First-principles data

## gas-phase dissociative ionization e⁻ + Nb(NtBu)Cl → Nb(NtBu)⁺ + Cl + 2 e⁻
r2SCAN-D4//ωB97X-D3(BJ) results
remark: not checked against measurements
thermochemical threshold energy at 0 K: 11.20 eV

## Si2N2O [Cmc21], Sb on Si's site, charge 0, spin 1/2, about C1 symmetry
PBEsol on HSE06 geometries results
net spin on all the N atoms: 0.37 electrons
net spin on all the O atoms: 0.24 electrons
net spin on all the Sb atoms: 0.35 electrons
net spin on all the Si atoms: 0.04 electrons

## perovskite CaTiO3 with 1 La for Ca and 1 N for O in 8 formula units, lowest arrangement found, stress-free, space group P1, pseudocubic axes a ≤ b ≤ c
r2SCAN+rVV10 results
remark: not checked against measurements
lattice constant a: 3.818 Å
lattice constant b: 3.827 Å
lattice constant c: 3.847 Å
volume per formula unit: 56.20 Å³
mean bond angle at the anions that join octahedra: 155.2 degrees
largest deviation of a cell angle from 90°: 0.7 degrees

## AlI2 adsorbed on Mo(321)
optB88-vdW//rev-vdW-DF2 results
remark: the same calculation in rev-vdW-DF2 missed its lab check; a bond is so stretched that an adsorbate may be little more than its pieces; some starts fell apart, so it may be short-lived
formation energy (against Al(s), HI(g) and H2(g)): -4.64 eV

## a free-standing (001) film of 6 cation layers cut from polar orthorhombic (Pca21) HfO2, polar axis c, at +1.5% biaxial strain, bare, faces named by its polarization as cut
r2SCAN+rVV10 results
remark: not checked against measurements; the film left that phase as it relaxed, and what it became depends on the search
mean bond length of O bound to 2 cations (at the polarization's positive face): 2.04 Å
mean Bader charge of O bound to 2 cations (at the polarization's positive face): -1.28 e
mean bond length of O bound to 3 cations (at the polarization's positive face): 2.04 Å
mean Bader charge of O bound to 3 cations (at the polarization's positive face): -1.27 e
mean bond length of O bound to 4 cations (at the polarization's positive face): 2.25 Å
mean Bader charge of O bound to 4 cations (at the polarization's positive face): -1.37 e

## barium silicide [P6/mmm]
DFT (r2SCAN) results
remark: the lattice has imaginary phonons at 295 K in one or more functionals
lattice constant a: 4.129 Å
lattice constant c: 5.115 Å
experiment: a = 4.39, c = 4.83 Å (diffraction)

## wurtzite AlN with Gd on 8.33% of the cation sites, (0001) film at -1% biaxial strain, one quasi-random Al44Gd4N48 cell, uniform polarization reversal through the layered hexagonal structure
DFT (r2SCAN) results
remark: not checked against measurements
switching barrier: 501.8 meV per formula unit
energy of the reversed state relative to the start, with the dopants left in place: 0.8 meV per formula unit

## electron-impact cracking of Mg(SiH3)Cl gas to MgCl⁺ + SiH3 + 2e⁻
ωB97M-V//ωB97X-D3(BJ) results
remark: not checked against measurements
thermochemical threshold energy at 0 K: 10.25 eV

## Gd,Ti-codoped m-Hf0.5Zr0.5O2 (P21/c), 6.25% Gd and 3.12% Ti per cation site, compensating V_O on 1.56% of O sites, stress-free, Zr15Hf14Gd2TiO63 SQS supercell, one configuration
r2SCAN+rVV10 results
mean Bader charge of Gd: 2.20 e
mean Bader charge of Hf: 2.72 e
mean Bader charge of Zr: 2.68 e
mean Bader charge of Ti: 2.31 e
mean Bader charge of O: -1.35 e

## wurtzite AlN(0001) thin-film capacitor with its top and bottom W(110) electrodes shorted together, 12 cation planes thick, bcc W strained to fit the film, abrupt single-domain model, planes counted from the interface that the polarization points away from
r2SCAN+rVV10 results
remark: not checked against measurements
density of states at the Fermi level in cation plane 7: 6.8e-07 per eV per cation
density of states at the Fermi level in cation plane 8: 4.8e-06 per eV per cation
density of states at the Fermi level in cation plane 9: 4.2e-05 per eV per cation
density of states at the Fermi level in cation plane 10: 0.00054 per eV per cation
density of states at the Fermi level in cation plane 11: 0.0038 per eV per cation
density of states at the Fermi level in cation plane 12: 0.021 per eV per cation

## gas-phase oxidative addition Rh(EtCp) + NH3 → RhH(EtCp)(NH2)
PW6B95-D3(BJ)//ωB97X-D3(BJ) results
remark: the same calculation in ωB97M-V missed its lab check on transition metals' reaction enthalpies
reaction enthalpy at 298 K: -117.0 kJ/mol

## an extra In atom in hydrogenated amorphous silicon nitride (SiN:H) with 20% H, charge +1, Fermi level at mid-gap, mean over cells' lowest sites
DFT (r2SCAN) results
remark: not checked against measurements; the glass is a bond-switching model; the guest binds to a flaw of the glass in some cells
solution energy (against bulk In): 1.36 eV
solution energy (against a free In atom): -1.04 eV

## LuRe2 [P6_3/mmc], structure optimized with r2SCAN
LAK results
mean Fermi velocity: 4.88 ×10⁵ m/s

## bare (0001)-oriented slab of hexagonal La2O3, Cl atom (in Cl3Hf; bonded to Hf, and to 2 La of the surface) of the adsorbed product of the step HfCl4 → HfCl3* + Cl*, coverage = 0.83/nm2
r2SCAN ΔSCF on r2SCAN+rVV10 geometries results
remark: not checked against measurements; the product may have lower forms
initial-state part of the Cl 2p3/2 shift (relative to Cl bonded to Hf in gaseous HfCl4): -1.65 eV

## a regular Hf-O bond near the interface of amorphous HfO2 on amorphous In2O3, 2.0 Å into the amorphous HfO2 from interface 1, total charge 0, reaction: Hf-O + H2 → Hf-H + H-O
r2SCAN+rVV10 results
remark: one path at one site in one model; an end point may not be fully relaxed; not checked against measurements
forward barrier: 1.38 eV

## rutile stannic oxide [P4_2/mnm], Si dopant on a Sn site (SiSn), ground-state structure at each charge state q
DFT (r2SCAN) results
remark: not checked against measurements
relaxation volume (charge 0): -14.1 Å³
slope of the formation energy with tensile biaxial strain in the (001) plane (charge 0): 166 meV/%
slope of the formation energy with tensile strain under uniaxial stress along [100] (charge 0): 33 meV/%